{"formula": "In4Te2SeS", "sg": "Cm", "xc": "HSE06@PBE", "remark": "doubtful: a single step from semilocal orbitals may not be sound here", "theoretical lowest direct bandgap [eV]": 0.584}
{"formula": "beta-magnesium chloride", "sg": "P-3m1, #164", "case": "two-dimensional crystal, 1-layer-thick film", "xc": "PBE0@PBE", "theoretical lowest direct bandgap [eV]": 8.192, "experimental value": "bulk MgCl2 (R-3m): band gap = 7.5 eV (estimated from Cl K X-ray emission and absorption spectra)"}
{"formula": "beta-GaS", "sg": "P63/mmc", "case": "sheet, 1 layer", "xc": "HSE06@PBE", "theoretical lowest direct bandgap [eV]": 3.695, "experimental value": "bulk GaS (P63/mmc): smallest direct gap = 3.05 eV"}
{"formula": "(0001)-oriented alpha-quartz germanium dioxide surface", "case": "film 9.6 angstroms in thickness", "xc": "HSE06@PBE", "theoretical lowest direct bandgap [eV]": 5.329, "experimental value": "bulk GeO2 (hexagonal, quartz type, P3121): band gap = 6.6 eV"}
{"formula": "(11-20)-oriented ordered In0.5Ga0.5As surface", "sg": "P3m1, #156", "case": "film 8.4 angstroms in thickness", "xc": "DFT-LDA", "theoretical lowest direct bandgap [eV]": 1.046, "experimental value": "bulk In0.5Ga0.5As (alloy, F-43m): band gap = 0.81 eV"}
{"formula": "(001)-oriented rock-salt cadmium sulfide surface", "sg": "Fm-3m, #225", "case": "film 16.2 angstroms in thickness", "xc": "HSE06 hybrid DFT", "theoretical lowest direct bandgap [eV]": 2.482, "experimental value": "bulk CdS (P63mc): band gap = 2.4 eV (bulk)"}
{"formula": "WMoSe4", "sg": "C2/m", "xc": "DFT-LDA", "theoretical lowest direct bandgap [eV]": 1.311, "experimental value": "WMoSe4 (alloy, P63/mmc): smallest direct gap = 1.6 eV (80 K, reflectance)"}
{"formula": "(110)-oriented rock-salt lithium chloride surface", "case": "film 5.4 angstroms in thickness", "xc": "rSCAN", "theoretical lowest direct bandgap [eV]": 5.300, "experimental value": "bulk LiCl (NaCl structure, Fm-3m): band gap = 9.4 eV"}
{"formula": "AgAlO2", "sg": "P63/mmc", "xc": "HSE06@PBE", "theoretical lowest direct bandgap [eV]": 4.234}
{"formula": "gallium arsenide", "case": "(110) slab, ~10 Å thick, outermost As replaced by Sb", "xc": "HSE06@PBE", "theoretical lowest direct bandgap [eV]": 1.384}
{"formula": "PbSe", "sg": "Cmcm", "case": "sheet, 1 layer", "xc": "HSE06@PBE", "theoretical lowest direct bandgap [eV]": 1.706, "experimental value": "bulk PbSe (rocksalt, Fm-3m): smallest direct gap = 0.29 eV (300 K, direct)"}
{"formula": "(001)-oriented NbHfO4 surface", "sg": "P21/c, #14", "case": "film 10.6 angstroms in thickness", "xc": "DFT (PBE)", "remark": "doubtful: the gap is so narrow that the bands may be crossed or inverted", "theoretical lowest direct bandgap [eV]": 0.149}
{"formula": "Mg2ZnO3", "sg": "P-3m1", "xc": "PBE+rVV10L", "theoretical lowest direct bandgap [eV]": 3.149}
{"formula": "Sc2MgGeO6", "sg": "P21/c, #14", "xc": "HSE06 hybrid DFT", "theoretical lowest direct bandgap [eV]": 6.365}
{"formula": "(010)-oriented ZnCdMg2O4 surface", "sg": "Amm2, #38", "case": "film 12.0 angstroms in thickness", "xc": "DFT (PBE)", "theoretical lowest direct bandgap [eV]": 1.125}
{"formula": "(001)-oriented bronze-phase titanium dioxide surface", "case": "film 19.0 angstroms in thickness", "xc": "DFT (PBE)", "remark": "doubtful: the k-points may have missed a band edge, or a crossing of bands", "theoretical lowest direct bandgap [eV]": 2.824, "experimental value": "bulk TiO2 (anatase, I41/amd): smallest direct gap = 3.5 eV"}